Simulation summary

Zr6TeSSe10 in P1 by HSE06 hybrid DFT (remark: doubtful) → mean electron effective mass 0.50 m_e
willemite-type zinc germanate by AM05+U → mean electron effective mass 0.30 m_e
Zn3HgCdTe5 in Cm by DFT (PBEsol) → mean electron effective mass 0.05 m_e
BiInS in C2/m by r2SCAN+D3(BJ)+SOC (remark: doubtful: the gap is so narrow that the bands may be inverted) → mean electron effective mass 0.10 m_e
Sn2NiF6 in P-3, sheet, 2 layers by r2SCAN meta-GGA → mean electron effective mass 2.30 m_e
Sr2Ta2O7 in C2/m by r2SCAN meta-GGA (remark: doubtful) → mean electron effective mass 2.10 m_e
Be3ZnCd2Se3Te3 in P31m by DFT (PBEsol) → mean electron effective mass 0.14 m_e
TaRbCs2S2Se2 in Fmm2 by DFT (PBEsol) → mean electron effective mass 0.90 m_e
Zn4CdS3Se2 in I-4m2 by vdW-DF2 → mean electron effective mass 0.12 m_e
BeGeAs2 in I-42d by DFT (PBEsol) → mean electron effective mass 0.30 m_e
Y2CI2 in P-3m1 by HSE06+D3 → mean electron effective mass 0.46 m_e
Cd4SeSTe2 in I-4 by N12-SX → mean electron effective mass 0.11 m_e
zinc telluride (ZnTe) in R-3m by rSCAN (remark: doubtful) → mean electron effective mass 0.17 m_e; vs experiment: ZnTe (F-43m): electron mass 0.13 m_e
GeSbTe in Pnna by rev-vdW-DF2 (remark: doubtful) → mean electron effective mass 0.30 m_e
Zr5GeN8 in I-4 by TM → mean electron effective mass 0.29 m_e
ZrOTe in P4/nmm by HISS+SOC → mean electron effective mass 1.02 m_e
mercuric oxide (HgO) in C2/c by r2SCAN+D3(BJ) → mean electron effective mass 0.78 m_e
Al2SeSTe in Cc by WC (remark: doubtful) → mean electron effective mass 0.39 m_e
CdRbKSiS4 in I222 by r2SCAN meta-GGA → mean electron effective mass 0.39 m_e
Ga2SeS in P2/m, ultrathin sheet, layer number N = 1 by r2SCAN+D4 → mean electron effective mass 0.22 m_e
Ga2Se5 in C2/m by DFT-LDA → mean electron effective mass 0.16 m_e
BaSrSnO4 in Cmcm by r2SCAN meta-GGA → mean electron effective mass 0.38 m_e
CaSrNCl in R3m by HISS → mean electron effective mass 0.54 m_e
SbTeCl in P3m1 by HISS+SOC → mean electron effective mass 0.18 m_e